DFT results

The (11-20) facet of ordered Hg₀.₅Zn₀.₅Se in P3m1 (t_film = 8.3 Å) was studied in PBE+D3(BJ) (remark: doubtful: it includes the strain energy of another functional's geometry), where its surface formation energy equals 0.33 J/m^2.
Within PET-OMAD-S+D3(BJ) (machine-learned potential), LiBO2 in I-42d is found to have an atomic volume of 7.0 Å³ per atom. Measurements on LiBO2 (P21/c) find a volume of 9.26 Å³/atom (diffraction).
A substitutional P atom in S in P3₂21 (substitution level 1/27) was studied in HSE06, where its calculated energy gap between occupied and unoccupied states equals 2.025 eV, its total spin magnetic moment of the cell equals 1 μ_B and its max. atomic spin moment ms equals 0.288 μ_B.
Within r²SCAN, the (11-20) surface of TaMoCN in P3m1 (8.8 Å film) is found to have a surface formation energy of 2.66 J/m^2.
Within optB88-vdW, ordered W₀.₈Mo₀.₂ in Fmmm is found to have a density of states N(E) averaged over approximately EF ± 0.2 eV of 0.489 states/eV per atom.
Within PBEsol, a neutral O vacancy (next to 2 Ce and 2 Th) in Th2CeO6 in Immm (36-atom cell) is found to have a mean outward relaxation of the nearest neighbours around the defect of 0.143 angstrom and a largest atomic shift in the host crystal of 0.201 angstrom.
Within r²SCAN, the (11-20) surface of Ca2N in R-3m (8.9 Å film) is found to have a calculated bandgap of 0.00 eV.
Within PBE+D3, a neutral P vacancy in Ga₃PAs₂ in P3m1 (24-atom supercell) is found to have a calculated energy gap between occupied and unoccupied states of 0.000 eV.
Within PBE+D3(BJ), a sheet of Hg2OI in C2/c (1 layer) (remark: doubtful: the cell's symmetry or starting geometry may have kept it from a lower structure) is found to have an avg. NN distance rNN of 2.358 angstrom and a thickness excluding van der Waals radii of 0.273 angstrom.
Within PBEsol, TiMoN₂ in P-6m2 is found to have an atomic volume of 9.7 Å³ per atom.
Within rev-vdW-DF2, a 2D slab of HfPtS₂Se₂ in Pm (1-layer-thick film) is found to have a calculated bandgap of 0.52 eV.
Within HSEsol, the (100) facet of rutile TiO₂ (t_film = 4.6 Å) is found to have a calculated minimum direct band gap of 4.912 eV. When bulk TiO2 (rutile, P42/mnm) is measured, the smallest direct gap is 3.2 eV.
Within PET-MAD-S 1.6 (machine-learned potential), Ta3W2C5 in Immm is found to have an atomic volume of 10.8 Å³ per atom.
The (010) facet of BaNCSCl in P2₁/m (t_film = 9.2 Å) was studied in PBEsol, where its IP equals 5.71 eV.
Within PBE, the (100) facet of TiIrSi₂ in Pmn2₁ (t_film = 3.9 Å) is found to have a workfunction of 4.67 eV.
Within PBE, ordered Al₀.₂₅In₀.₇₅Sb in P-43m (remark: doubtful) is found to have a highest zone-center phonon frequency of the computed cell of 268.9 1/cm.
Within HSEsol, an As substitutional on Te in antifluorite Li₂Te (As doping level: 12.5%) is found to have a calculated largest energy gap near the Fermi level of 2.563 eV and a calculated energy gap between occupied and unoccupied states of 0.000 eV.
An Au substitutional on Zn (site 4 of 5) in ordered ZnS₀.₈Se₀.₂ in Cm (substitution level 1/15) was studied in r²SCAN, where its calculated largest energy gap near the Fermi level equals 2.134 eV and its calculated energy gap between occupied and unoccupied states equals 0.000 eV.
Within PBE, the (11-20) facet of ordered Si₀.₅Ge₀.₅ in P-3m1 (7.9 Å layer with hydrogen surface passivation) is found to have a calculated bandgap of 1.43 eV. As measured, Si0.5Ge0.5 (alloy, amorphous) has an optical gap of 1.45 eV (film, hydrogenated a-Si,Ge:H, about 50 at.% Ge, glow discharge, Tauc plot).
The (110) facet of rutile HfO₂ in P4₂/mnm (t_film = 10.4 Å) was studied in PBE, where its EA equals 4.17 eV. When HfO2 (phase not stated) is measured, the electron affinity is 2.7 eV.
Within HSE06@PBE, Cd2GeSiO6 in R3 is found to have a calculated largest energy gap near the Fermi level of 3.728 eV and a calculated energy gap between occupied and unoccupied states of 3.728 eV.
Within vdW-DF-cx, a 2D slab of GeSb₂Se₂Te₂ in R3m (1-layer-thick film) (remark: doubtful) is found to have an IP of 5.14 eV.
Within r²SCAN, a 2D slab of WMoS₂Se₂ in Cm (thickness of 5 layers) is found to have an IP of 5.20 eV.
V substituting for Mo in W2MoN3 in Cm (1 in 6) was studied in r2SCAN+D3(BJ), where its substitution energy equals -2.20 eV.